PBE+U run on SrVF6 (strontium vanadium fluoride) (space group Cmme) finished: net magnetic moment μ = 0.12 μB/atom
PW91 run on CoIr intermetallic (space group P4/nmm), P4/nmm order with 17% unlike pairs finished: net magnetic moment μ = 0.86 μB/atom
DFT-PBEsol run on MnFePd3Ni3 intermetallic (space group Pmmm), at 3 GPa finished: net magnetic moment μ = 1.21 μB/atom
DFT-r2SCAN run on RbTiV2O7 (rubidium titanium vanadium oxide) (space group P2/c) finished: net magnetic moment μ = 0.09 μB/atom
DFT-PBEsol run on Heusler MnFe2Al (space group Fm-3m), +2.4% uniaxial strain along [110] (remark: not the ground state) finished: net magnetic moment μ = 0.51 μB/atom [measured: unstrained MnFe2Al (L2_1, Fm-3m): saturation moment per atom = 0.395 μB]
optB86b-vdW run on CoFe2O4 (cobalt iron oxide) (space group Fd-3m), at 10 GPa finished: net magnetic moment μ = 0.71 μB/atom [measured: CoFe2O4 (spinel, Fd-3m): saturation moment per atom = 0.521 μB (single crystal, 10 K, flux-grown bulk crystal, partially inverse spinel)]
WC run on MnFe2 intermetallic (space group P-3m1) finished: net magnetic moment μ = 1.65 μB/atom
PBE+U run on GdNi3Sn6 intermetallic (space group Pmmn) finished: net magnetic moment μ = 0.73 μB/atom
DFT-PBE run on CuGaO2 (copper gallium oxide) (space group P3m1) finished: net magnetic moment μ = 0.05 μB/atom
DFT-PBEsol run on MnCuSb (space group F-43m), on the lattice of MnPtSb finished: net magnetic moment μ = 1.48 μB/atom
HSEsol run on CrNbO4 (chromium niobium oxide) (space group Pmn2_1) finished: net magnetic moment μ = 0.50 μB/atom
DFT-r2SCAN run on NiPd intermetallic (space group R-3m), on the lattice of NiFe finished: net magnetic moment μ = 0.52 μB/atom
LAK run on ScFe2BiO6 (space group R3) finished: net magnetic moment μ = 0.60 μB/atom
PBE+U run on BaBe2V2O8 (barium beryllium vanadium oxide) (space group P-3m1) finished: net magnetic moment μ = 0.00 μB/atom
DFT-PBE run on cubic perovskite BaRuO3 (space group Pm-3m), -1% uniaxial strain along [111] (remark: doubtful) finished: net magnetic moment μ = 0.31 μB/atom [measured: unstrained BaRuO3 (3C cubic perovskite, Pm-3m): saturation moment per atom = 0.16 μB]
DFT-PBEsol run on TaMoIrCo5 intermetallic (space group Amm2), +3% biaxial strain in the (001) plane finished: net magnetic moment μ = 0.23 μB/atom
DFT-PBE run on RuCo2Al (space group Fm-3m) finished: net magnetic moment μ = 1.02 μB/atom
PBE+D3(BJ) run on ZrVS2Se2 (space group Pm), +2% uniaxial strain along [001] finished: net magnetic moment μ = 0.18 μB/atom
PBE+U run on CdMnS2 (space group Cm), +2.4% uniaxial strain along [100] finished: net magnetic moment μ = 0.00 μB/atom
DFT-PBEsol run on ZrVN2 (zirconium vanadium nitride) (space group P4/mmm) finished: net magnetic moment μ = 0.21 μB/atom
DFT-PBE run on NbVP (niobium vanadium phosphide) (space group Pnma) finished: net magnetic moment μ = 0.00 μB/atom
DFT-PBE run on Cr2CO (space group R-3m), on the lattice of V2CO finished: net magnetic moment μ = 0.76 μB/atom
PW91 run on BaCoPdAs2 (barium cobalt palladium arsenide) (space group I-4m2) (remark: not the ground state; doubtful) finished: net magnetic moment μ = 0.32 μB/atom
DFT-PBEsol run on Ni2MnIn intermetallic (space group Fm-3m) finished: net magnetic moment μ = 1.03 μB/atom [measured: saturation moment per atom = 1.143 μB (low-temperature magnetization)]
rVV10 run on ordered Co2Ge0.5Si0.5 (space group Pmc2_1), spins ferromagnetic finished: net magnetic moment μ = 0.21 μB/atom
DFT-r2SCAN run on Mn2STe (space group P3m1), on the lattice of Cd2STe finished: net magnetic moment μ = 2.50 μB/atom
LDA (VWN) run on WReS4 (tungsten rhenium sulfide) (space group P-6m2), at 4.5 GPa finished: net magnetic moment μ = 0.00 μB/atom
DFT-PBEsol run on MnFe6Pt (space group Cmmm) finished: net magnetic moment μ = 2.11 μB/atom
HSEsol run on Ba2HgFeS4 (space group P4/mmm), +1% biaxial strain in the (110) plane, other dimensions held finished: net magnetic moment μ = 0.46 μB/atom
DFT-r2SCAN run on Mo2CoNiSi2 (space group R-3m) finished: net magnetic moment μ = 0.42 μB/atom
DFT-PBEsol run on MnLi intermetallic (space group Pm-3m) (remark: not the ground state) finished: net magnetic moment μ = 1.81 μB/atom
DFT-PBEsol run on cubic double perovskite Ba2CaOsO6, -0.5% biaxial strain in the (111) plane (remark: not the ground state) finished: net magnetic moment μ = 0.17 μB/atom